Calculated properties

| Crystal | Symmetry | Case | Method | Remark | Result | lab value |
|---|---|---|---|---|---|---|
| rutile-type CrO<sub>2</sub> | - | - | B3LYP | - | E<sub>f</sub> -2.06 eV atom⁻¹ | formation enthalpy = -598 kJ/mol (298 K) |
| tetragonal scheelite BiVO<sub>4</sub> | - | - | B3LYP | - | high-frequency relative permittivity 5.85 | - |
| Zn2Mo3O8 | P63mc | on the r2SCAN+U structure | PBEsol+DMFT at 600 K, paramagnetic | - | calculated VBM–CBM gap 1.40 eV | band gap = 1.75 eV (polar hexagonal A2Mo3O8 (kamiokite type), single crystal, optical transmittance) |
| Pb<sub>7</sub>O<sub>4</sub>(BO<sub>3</sub>)Br<sub>3</sub> | C2/c | structure relaxed at the r²SCAN level | PBE0 | - | calculated direct band gap 3.54 eV | - |
| alpha-Zn<sub>3</sub>P<sub>2</sub> | P4<sub>2</sub>/nmc | - | DFT-LDA | - | E<sub>f</sub> -0.17 eV atom⁻¹ | formation enthalpy = -173 kJ/mol, or -0.359 eV per atom (give or take 0.022, from black phosphorus, at 298 K, from electromotive forces of galvanic cells) |
| Rh<sub>2</sub>O<sub>3</sub> | R-3c | - | DFT-LDA | - | calculated VBM–CBM gap 0.68 eV | band gap = 1.4 eV (I) |
| KTaO3 | Pm-3m | - | PBE+D3 | without LO-TO splitting | ω<sub>max</sub>(Γ) 522 1/cm | highest zone-centre phonon = 546 cm⁻¹ (single crystal, 300 K, hyper-Raman scattering) |
| Fe4O5 | Cmcm | - | PBE+D3 | D3 may have made this false | calculated VBM–CBM gap 0.00 eV | - |
| Re<sub>4</sub>Si<sub>7</sub> | Cm | - | r2SCAN meta-GGA | - | E<sub>f</sub> -0.42 eV atom⁻¹ | - |
| NaCl | - | - | B3LYP | - | static ε<sub>r</sub> 6.6 | static permittivity = 6.12 (298 K, DC) |
| NaYbP<sub>2</sub>S<sub>6</sub> | P-1 | - | r2SCAN+rVV10, corrected for spin-orbit coupling | - | calculated VBM–CBM gap 0.00 eV | - |
| beta-brass (CuZn) | Pm-3m | - | rev-vdW-DF2 | - | bulk modulus K 121 GPa | bulk modulus = 116 GPa |
| half-Heusler MnNiSb | - | - | r2SCAN+rVV10, corrected for spin-orbit coupling | - | E<sub>f</sub> -0.38 eV atom⁻¹ | - |
| Au | - | - | optB88-vdW | - | volume 18.0 Å^3/atom | volume = 16.96 Å³/atom (diffraction) |
| pyrochlore Y2Ti2O7 | Fd-3m | - | DFT (PBEsol) | - | volume 11.5 Å^3/atom | volume = 11.70 Å³/atom (293 K, diffraction) |
| AlVTe<sub>2</sub>O<sub>8</sub> | P2<sub>1</sub>/c | - | DFT-LDA | - | E<sub>f</sub> -2.12 eV atom⁻¹ | - |